First-principles data

We ran DFT (r2SCAN) on the (001) surface of Mg2GeO4 (Fddd) (10.8 Å film) and found that its E_vac − E_CBM is 3.41 eV.

When the (100) surface of SrLa7 (Immm) (7.4 Å film) is calculated with hybrid DFT (HSE06), the work function is 2.78 eV.

We ran PET-MAD-S 1.6 (machine-learned potential) on Pd₆Sc₃InLuY (Imm2) and found that its maximum zone-centre vibrational frequency of the computational cell is 221.4 cm⁻¹ and its formation energy referenced to the Immm phases of YLu₂Sc₃Pd₆ and YIn₂Sc₃Pd₆ is -0.767 meV per atom.

When a neutral Ge-on-Si antisite defect (site 1 of 4) in SnGeSi₄N₈ (Pm) (28-atom cell) is calculated with DFT (r2SCAN), the mean radial displacement of the defect's first coordination shell (positive outward) is 0.082 Å and the maximum host-atom displacement Δr_max is 0.090 Å.

When a (101̄1)-oriented surface of Cr-Ru compound Cr₈Ru₅ (R3̄m) (7.9 Å film) is calculated with SevenNet-l3i5 (machine-learned potential), the surface energy is 2.36 J/m2.

When the Ag-In-Sn compound Ag₂In₃Sn₃ (C222) is calculated with DFT (r2SCAN), the mass per unit volume is 7.891 g/cm³, the average nearest-neighbour interatomic distance is 3.174 Å and the In–neighbour distance averaged over the 12 closest atoms is 3.238 Å.

We ran hybrid DFT (HSE06) on a Ru-on-Sn substitution in stannite copper cadmium tin selenide (I4̄2m) (1 in 4) and found that its theoretical largest Eg near the Fermi energy is 0.915 eV, its theoretical energy separation between the highest filled and lowest empty states is 0.915 eV, its net spin magnetic moment per cell is 0.000 Bohr magnetons and its highest spin moment of any atom is 0.002 Bohr magnetons. In experiments on undoped Cu2CdSnSe4 (I-42m), the band gap is 0.96 eV.

When a neutral Ga vacancy in Ba-Zn-Ga compound Ba₃Zn₄Ga₂ (C2/m) (27-atom cell, from the pure elements) is calculated with BEEF-vdW (remark: doubtful: it includes the strain energy of another functional's geometry), the formation energy E_f is 0.98 eV.